DFT results

| Formula | Symmetry | Case | Functional | Remark | Result | lab value |
|---|---|---|---|---|---|---|
| Sc5GaN6 | C2/m, no. 12 | (001) biaxial strain, ε = +1% | DFT-HSE06 | - | computed band gap Eg 1.45 eV | - |
| Ca2ScMoO6 | C2/m, no. 12 | - | MS-PBEl | doubtful | spin polarization ratio near the Fermi energy 99.52 %; largest local spin magnetic moment μ_spin 0.821 μ_B | - |
| Nb3MoRu2 | P4/mmm, no. 123 | - | r2SCAN+rVV10 | - | computed band gap Eg 0.00 eV | - |
| Hg5Se3Te2 | Imm2, no. 44 | pressurized to 2 GPa | BEEF-vdW | - | cell volume per atom 32.6 A^3/atom | - |
| Np2Pt2Sn | P4/mbm, no. 127 | - | MACE-MPA-0 (machine-learned potential) | - | cell volume per atom 22.4 A^3/atom | - |
| SbNO | I212121 | - | DFT-r2SCAN | - | arithmetic mean of the Voigt and Reuss shear moduli 11.54 GPa; E_VRH 29.79 GPa; Poisson's ratio (Voigt–Reuss–Hill average) 0.291; longitudinal sound velocity vl (polycrystalline) 3.053 km/s; polycrystalline transverse sound velocity 1.658 km/s | - |
| Pb2SnZnTe4 | C2/m | - | SOGGA | - | electronic density of states near the Fermi level (within about 0.2 eV) 0.119 states/eV per atom | - |
| diplatinum silicide (Pt2Si) | I4/mmm, no. 139 | - | AM05 | - | electronic density of states near the Fermi level (within about 0.2 eV) 0.252 states/eV per atom; Fermi velocity averaged over the Fermi surface 10.42 10⁵ m/s | - |
| austenite (iron) | - | - | r2SCAN+SOC | - | electronic density of states near the Fermi level (within about 0.2 eV) 0.800 states/eV per atom; largest local spin magnetic moment μ_spin 2.878 μ_B; maximum absolute local orbital moment 0.045 μ_B | ordered moment = 0.7 μB (γ (fcc), for Fe, approximate, metastable γ-Fe at low temperature) |
| Zr5BSn3 | P6_3/mcm, no. 193 | -0.5% axial strain in the [1-100] direction | DFT-r2SCAN | - | a 8.523 Å; lattice parameter c 5.837 Å; ρ 7.421 g/cm³; ⟨dNN⟩ 2.719 Å; shortest center-to-vertex distance in the Sn coordination polyhedron 2.954 Å; longest Sn–X distance (X = first-shell neighbor) 3.712 Å | - |
| MgCd3Te4 | P-4m2 | on the lattice of MgZn3Te4 | DFT (LDA) | - | harmonic average of the effective mass of holes over crystal directions 0.230 m0 | - |
| Gd2MoO2 | I4/mmm, no. 139 | same cell size and shape as Gd2BiO2 | MVS | - | magnetic moment 3.62 μB per atom | - |
| Zn2Si2As3P | C2 | - | GW (G0W0 from HSE06) | - | computed band gap Eg 1.91 eV | - |
| Ga3B2As4Sb | Cm, no. 8 | - | DFT-PBEsol | - | conduction-band effective mass 0.31 m0 | - |
| C2BrNO | P-1, no. 2 | same cell size and shape as C2ClNO | r2SCAN+rVV10 | doubtful | harmonic average of the effective mass of holes over crystal directions 2.952 m0 | - |
| SnSe | Pm-3m | - | WC | - | formation energy -0.24 eV/atom | SnSe (Pnma): formation enthalpy = -21.7 kcal/mol (298 K, hot-zone calorimetry) |
| CuSiBiS | R3m, no. 160 | - | DFT-PBEsol | - | k at 193 nm 2.231 | - |
| ZrTaSnS6 | Cm, no. 8 | (001) biaxial strain, ε = -1% | r2SCAN+D3(BJ) | - | electronic density of states near the Fermi level (within about 0.2 eV) 0.236 states/eV per atom; elastic strain energy 1.309 meV atom⁻¹; mean biaxial stress (tension positive) -0.904 GPa | - |
| Ga4AlAs5 | I-4, no. 82 | (001) biaxial strain, ε = +0.5% | DFT-r2SCAN | without LO-TO splitting | maximum zone-center phonon frequency (no LO-TO splitting) 350 cm⁻¹ | - |
| Cu5PdNi2 | I4/mmm | - | WC | doubtful: it includes the strain energy of another functional's geometry | formation energy -0.01 eV/atom | - |
| tetragonal tungsten bronze K2LaNb5O15 | P4/mbm, no. 127 | (001) biaxial strain, ε = -3.6% | DFT-PBEsol | without LO-TO splitting | maximum zone-center phonon frequency (no LO-TO splitting) 978 cm⁻¹ | - |
| Ti4Ru5Al | P4/mmm | - | SCAN | - | electronic density of states near the Fermi level (within about 0.2 eV) 0.231 states/eV per atom | - |
| Cr5B3 | I4/mcm | +0.75% biaxial strain in the (001) plane | DFT-PBEsol | - | cell volume per atom 9.0 A^3/atom | unstrained Cr5B3 (I4/mcm): volume = 9.91 Å³/atom (diffraction) |
| Bi3SbSe2Te4 | Pm, no. 6 | (010) biaxial strain, ε = +2% | rev-vdW-DF2 | - | elastic strain energy 4.727 meV atom⁻¹; mean biaxial stress (tension positive) 1.118 GPa | - |